Calculated properties

Al2 B1 In1 Sb4 in P3m1, No. 156
functional: PET-MAD-S 1.6 (machine-learned potential)
K_0: 54 GPa

Mo1 N4 Nb1 Ti2 in P3m1, No. 156, +0.5% uniaxial strain along [1-100]
functional: PBE
lattice parameter a: 2.908 Å
lattice parameter c: 11.18 Å
mass per unit volume: 6.937 g/cm3
average distance from each atom to its closest neighbor: 2.153 Å
shortest bond length from Mo to its first coordination sphere: 2.150 Å
maximum distance from Mo to its first-shell neighbors: 2.166 Å

Ba1 Hf2 O6 Sr1 in P4/mmm, No. 123
functional: PBEsol
calculated energy band gap: 3.59 eV

La1 Si1 in Cmcm, No. 63
functional: r²SCAN+D4
electronic DOS in a window of about ±0.2 eV centered on the Fermi energy: 0.819 states/eV per atom
⟨v_F⟩: 3.287 10⁵ m/s

Se2 Te2 W1 Zr1 in P3m1, No. 156
functional: HSE06
calculated energy band gap: 0.00 eV

hexagonal La2O2S in P-3m1, -1.2% biaxial strain in the (11-20) plane
functional: optB88-vdW
remark: doubtful: the differences between the cells may be largely numerical noise or rounding; without LO-TO splitting
highest Γ-point phonon frequency: 412 1/cm

Hf1 O5 Sc2 in Cmc21, No. 36, -2.4% uniaxial strain along [100]
functional: PBEsol
remark: doubtful
electron effective mass m*: 1.76 mₑ

Pt1 S2 Se2 Sn1 in P2/m, No. 10
functional: HSE06
calculated energy band gap: 0.82 eV

Cd1 Mg1 S2 in R-3m, No. 166, +0.75% biaxial strain in the (0001) plane
functional: PBE0@PBE
calculated lowest direct bandgap: 3.156 eV

AlN in F-43m
functional: r2SCAN
calculated lowest direct bandgap: 4.895 eV
lab value: AlN (F-43m): smallest direct gap = 5.93 eV (film, spectroscopic ellipsometry)

InAuSb2 in P-4m2
functional: PBE
volume per atom: 33.8 A^3/atom

Gd3Cu4Ga7 in C2/m
functional: PBE+U
volume per atom: 18.0 A^3/atom